Calculated properties

Calculations on neutral antisite As on the In sublattice (next to 2 As and 2 P) in In<sub>2</sub>Ga<sub>4</sub>P<sub>3</sub>As<sub>3</sub> (P1, triclinic) (24-atom cell, from the pure elements) with MS2 (remark: doubtful: it includes the strain energy of another functional's geometry) yield a formation energy of 1.72 eV.

Calculations on Ca<sub>2</sub>LaInSe<sub>3</sub>S (Pm, monoclinic) with MACE-MPA-0+D3(BJ) (machine-learned potential) yield a ΔH<sub>f</sub> of -1.71 eV atom⁻¹.

Measurements on AuSn4 (Ccce) find a = 6.547, b = 11.757, c = 6.496 Å (X-ray diffraction, on the paper's own axes). Measurements on AuSn4 (η, PtSn4 type, Aea2) find a density of 9.2 g/cm³. With DFT (r2SCAN), we obtain for η-AuSn<sub>4</sub> (Ccce, orthorhombic) a lattice parameter a of 6.493 Å, a lattice parameter b of 12.04 Å, a unit cell dimension c of 6.535 Å, a theoretical density of 8.737 g/cm³, an avg. NN distance r<sub>NN</sub> of 2.892 Å and a shortest interatomic distance of 2.892 Å.

With optPBE-vdW, we obtain for Y<sub>6</sub>Ni<sub>2</sub>Li<sub>3</sub>CuAl<sub>6</sub> (P-6, hexagonal) a computed electronic band gap of 0.00 eV.

Calculations on ordered Hf<sub>0.5</sub>Ti<sub>1.5</sub>Mn(101) surface (P4/mmm, tetragonal) (8.6 Å film) with DFT (r2SCAN) (remark: doubtful) yield an E<sub>vac</sub> − E<sub>F</sub> of 3.72 eV.

Calculations on a (110) surface slab of Sr<sub>2</sub>Ir (about 8 Å thick) with DFT-PBEsol yield a density of states N(E) averaged over approximately E<sub>F</sub> ± 0.2 eV of 0.867 states/eV per atom.

With PET-OMat-S (machine-learned potential), we obtain for HfNbAg<sub>2</sub>Ge<sub>4</sub> (Imma, orthorhombic) a volume per atom of 17.6 Å3/atom.

Calculations on a neutral Pd vacancy defect (site 2 of 5) in ScPd<sub>14</sub>Ag (P4/mmm, tetragonal) (32-atom cell, from the pure elements) with MACE-MPA-0 (machine-learned potential) yield a formation energy of 1.00 eV.

When CuCrS2 (R3m) is measured, the band gap is 0.83 eV (nanostructure, UV-vis-NIR absorption). With SCAN, we obtain for copper chromium disulfide(11-20) surface (R3m, rhombohedral) (3.5 Å film) a computed electronic band gap of 0.00 eV.

With hybrid DFT (HSE06), we obtain for C on the N site in Al<sub>2</sub>NP (P-4m2, tetragonal) (1 in 8) a density of states N(E) averaged over approximately E<sub>F</sub> ± 0.4 eV of 0.163 states/eV per atom.

With HSEsol, we obtain for I on the Cl site in KAgOsCl<sub>6</sub> (P312, trigonal) (1 in 18) a computed largest E<sub>g</sub> near the Fermi energy of 1.425 eV, a computed energy gap between occupied and unoccupied states of 1.343 eV, a cell spin magnetic moment of 6 Bohr magnetons and a largest single-site spin moment (m<sub>max</sub>) of 1.575 Bohr magnetons.

With r2SCAN+D3(BJ)-ATM, we obtain for Ge substituting for Mo in A15 Mo3Sn (Pm-3n) (1 in 24) an energy of substitution of 1.58 eV.

Calculations on Sb substituting for Te (site 4 of 6) in Cd6HgSeTe6 (R3m) (1 in 18) with DFT (r2SCAN) (remark: doubtful: the moment doesn't fit the electron count, so bands are partly filled on this k-mesh) yield a cell spin magnetic moment of 0.556 Bohr magnetons and a largest single-site spin moment (m<sub>max</sub>) of 0.093 Bohr magnetons.

With OFR2, we obtain for Mg8AuAl2 (Immm) (remark: doubtful: it includes the strain energy of another functional's geometry) a ΔH<sub>f</sub> of -0.11 eV atom⁻¹.

With r2SCAN+rVV10, we obtain for ZrCoNiIn (F-43m) a computed electronic band gap of 0.00 eV.

Calculations on Mg6SeSTe4 (Cm) with hybrid DFT (HSE06) yield a mixing enthalpy with respect to Imm2 Mg<sub>3</sub>STe<sub>2</sub> and Imm2 Mg<sub>3</sub>SeTe<sub>2</sub> of 0.461 meV per atom.